Computed values

compound, space group, system, functional, remark, result, observed
Y₃Au₂Zn, "P4/mmm, tetragonal", -, WC, -, calculated E_g 0.00 eV, -
TiTa4Mn5, P4/mmm, "(110) surface, 8.5 Å film", DFT (PBEsol), -, density of electronic states g(E) within roughly 0.2 eV on either side of the Fermi level 0.917 states/eV per atom; spin polarisation of the electronic states near the Fermi level -20.03 %; largest atomic spin magnetic moment 1.547 μB, -
Mg₄Zn₃, "P6/mmm, hexagonal", -, rev-vdW-DF2, -, density of electronic states g(E) within roughly 0.4 eV on either side of the Fermi level 0.318 states/eV per atom, -
W₃Si₅C₈, "Cm, monoclinic", "neutral v_W defect (site 3 of 3), periodic cell with 32 atoms", HSE12, -, density of electronic states g(E) within roughly 0.4 eV on either side of the Fermi level 0.106 states/eV per atom, -
tungsten hemicarbide, "P3̄1m, trigonal", "(112̄0) surface, 10.4 Å slab", DFT (r2SCAN), -, E_surf 3.42 J m-2, -
InAl₄AsSb₃P, "Cm, monoclinic", -, hybrid DFT (HSE06), -, ρ_calc 4.253 g/cm³; average nearest-neighbor distance 2.529 Å; a 22.07 Å; length of lattice vector b 4.248 Å; unit cell dimension c 5.999 Å; conventional-cell β 105.5 °, -
Be2MgZn5S8, Amm2, -, DFT (PBEsol), doubtful: it relaxed to a cell whose proportions differ from the given one's by over 8%, enthalpy of formation -0.94 eV/atom, -
nickel disulphide, "P2₁/c, monoclinic", "two-dimensional (2D) nanosheet, 4 layers thick", rVV10, -, EA 4.85 eV, -
NbPd2, I4/mmm, "(100) surface, 6.7 Å film", r²SCAN+D3(BJ), -, density of electronic states g(E) within roughly 0.2 eV on either side of the Fermi level 1.148 states/eV per atom, -
Sc₂InGaN₄, "R3m, rhombohedral", "Sn_In defect, sublattice concentration 1/4", DFT (r2SCAN), -, a 3.167 Å; unit cell dimension c 30.84 Å; mean dopant-site bond length (CN = 6) 2.225 Å; lattice volume change on a per-atom basis -0.245 %, -
Au₂SnSb, "R3̄m, rhombohedral", "(112̄0) surface, 14.2 Å slab", DFT (PBEsol), -, density of electronic states g(E) within roughly 0.2 eV on either side of the Fermi level 0.495 states/eV per atom, -
Li2CdSiS4, I-4, "In substituting for Si, 1 in 4", hybrid DFT (HSE06), -, calculated largest spacing between adjacent energy levels near the Fermi level 4.035 eV; calculated energy gap between occupied and unoccupied states 0.000 eV, undoped Li2CdSiS4 (Pmn21): band gap 3.76 eV
Tl₅Br₃I₂, "C2/m, monoclinic", "neutral v_Br defect (6-fold site), periodic cell with 30 atoms", DFT (PBEsol), "doubtful: the moment doesn't fit the electron count, so bands are partly filled on this k-mesh", calculated largest spacing between adjacent energy levels near the Fermi level 1.298 eV; calculated energy gap between occupied and unoccupied states 0.000 eV, -
ScInN2, Pmc21, "(010) surface, 18.3 Å film", DFT (PBEsol), -, EA 4.05 eV, -
WRu₅Si₄, "P4/mmm, tetragonal", -, DFT (PBEsol), doubtful, density of electronic states g(E) within roughly 0.4 eV on either side of the Fermi level 0.283 states/eV per atom, -
B11 TiAu, "P4/nmm, tetragonal", "Na_Ti defect, doped with 5% sodium", DFT (PBEsol), -, density of electronic states g(E) within roughly 0.4 eV on either side of the Fermi level 0.697 states/eV per atom, -